First-principles data

CuIn₃P₂S₂ in P4̄m2 by HSE06 -> calculated largest energy gap near the Fermi level 1.023 eV, calculated energy gap between occupied and unoccupied states 1.023 eV
Ti4Co in I4/m by MS-PBEl -> DOS within ~0.4 eV of E_F 1.237 states/eV per atom
Sr₃Ga₃Ge₂TaO₁₄ in P321, Sn_{Ga} defect, substituted fraction x = 1/6 by r2SCAN -> a 8.396 Å, c 5.217 Å, ⟨d⟩ from the doped site to its 4 NNs 2.057 Å, relative variation of the volume per atom 1.993 %
YMn2Ge2 in I4/mmm, No. 139, neutral antisite Y on the Mn sublattice, 25-site supercell by HISS -> DOS within ~0.4 eV of E_F 0.232 states/eV per atom, spin polarisation in the vicinity of the Fermi level -23.87 %, net spin magnetisation per cell 35.02 μB, largest single-site spin moment (m_max) 4.151 μB
PtNi₃CuAl₃ in P4mm, Rh_{Pt} defect, substituted fraction x = 1/4 by LDA -> DOS within ~0.4 eV of E_F 0.428 states/eV per atom
W2STe3 in Pmn21, P substituting for S, 1 in 4 by HSE06 -> calculated largest energy gap near the Fermi level 0.465 eV, calculated energy gap between occupied and unoccupied states 0.000 eV
Sr₄GeTeI₂ in P2/m, neutral Te_{Sr} defect (next to 2 Ge, 3 I and 1 Te), 32 atoms per supercell by HSE06 -> calculated largest energy gap near the Fermi level 0.943 eV, calculated energy gap between occupied and unoccupied states 0.943 eV
GaBAs₂ in P3m1, N_{As} defect (site 3 of 6), substituted fraction x = 1/24 by HSE06 -> calculated energy gap between occupied and unoccupied states 0.555 eV
Sb4S3Se3 in Pmc21 by rev-vdW-DF2 -> hole effective mass (harmonic mean over directions) 0.674 m₀
Au₆AgIn₃ in P2₁/m, neutral Ag_{In} defect (next to 7 Au and 1 In), vs. pure elements, 40 atoms/cell by PBEsol -> E_form 0.77 eV
YCo3Ir2 in P6/mmm by LDA (remark: doubtful: it includes the strain energy of another functional's geometry) -> YCo₅–YIr₅ mixing energy (P6/mmm endmembers as reference) 20.22 meV/atom
PdAl₂ in Fm3̄m by optB88-vdW (remark: doubtful) -> DOS within ~0.4 eV of E_F 0.339 states/eV per atom
BaV2O6 in P21/c, (010) surface, 7.9 Å film by PBEsol -> electron affinity (EA) 3.95 eV
Ta₂Nb₄As₃P₃ in P1 by MS0 -> DOS within ~0.4 eV of E_F 0.215 states/eV per atom
Zr₅CuSb₃ in P6₃/mcm, Na_{Zr} defect (8-fold site), substituted fraction x = 1/20 by r2SCAN -> DOS within ~0.4 eV of E_F 0.527 states/eV per atom
ordered In₀.₂₅Ga₀.₇₅Se in Cm by r²SCAN+D4 -> calculated direct band gap 1.257 eV
BaS₃ in Aea2 by PBEsol -> formation enthalpy -1.12 eV atom⁻¹
Sr₂Zn₄In₃Ge in C222 by PBEsol -> DOS within ~0.4 eV of E_F 0.378 states/eV per atom
L21 TiNi₂Sn(110) surface, film 8.5 angstroms in thickness by HSE12s+SOC (remark: doubtful) -> DOS within ~0.2 eV of E_F 0.550 states/eV per atom
In6NP3As2 in Pm, Pb substituting for In (site 2 of 6), 1 in 12 by r2SCAN -> calculated energy gap between occupied and unoccupied states 0.000 eV
Zr5In in Cmmm, (100) surface, 8.8 Å film by r²SCAN+D3(BJ) -> calculated E_g 0.00 eV
gamma′-GaSe, 2D slab, number of layers: 3 by HSE12s -> calculated E_g 2.18 eV; vs measured: GaSe (monolayer, P-6m2): band gap = 3.5 eV (monolayer, film, scanning tunnelling spectroscopy)
Ru4Pt in P63/mmc, Pd substituting for Pt, 25% Pd by optB88-vdW -> DOS within ~0.4 eV of E_F 0.957 states/eV per atom
GaAl5P3Sb3 in Pmm2, neutral P-on-Al antisite (next to 4 P), 24-atom cell, from the pure elements by r2SCAN -> E_form 3.17 eV
CsScCdBr₆(112̄0) surface in P312, film 3.5 angstroms in thickness by HSE06 -> ionization potential 7.19 eV
Nb2GaC MAX phase in P63/mmc, Zn substituting for Ga, 1 in 8 by vdW-DF-cx -> DOS within ~0.4 eV of E_F 0.407 states/eV per atom
Fe₃AlSi₂ in P4/mmm by PBEsol -> a 2.758 Å, c 8.323 Å
SnGe in Cm, neutral Ge vacancy (next to 2 Ge and 2 Sn), 36-atom cell, Sn-rich by HSE06 (remark: doubtful: it includes the strain energy of another functional's geometry) -> E_form 2.05 eV
WB in C2/c, Cl_{B} defect, substituted fraction x = 1/14 by SOGGA11 (remark: doubtful: it includes the strain energy of another functional's geometry) -> energy of substitution 6.04 eV
TaIrNiZn(100) surface in I4̄m2, film 5.8 angstroms in thickness by r2SCAN -> vacuum work function 4.66 eV
ordered In₀.₂Ga₀.₈P in I4̄, Hg_{Ga} defect, substituted fraction x = 1/12 by r2SCAN -> a 8.812 Å, c 5.547 Å, ⟨d⟩ from the doped site to its 4 NNs 2.514 Å, relative variation of the volume per atom 1.348 %
MgCdHg3Te5 in Imm2, (010) surface, 9.2 Å film by MS1 -> ionization potential 5.19 eV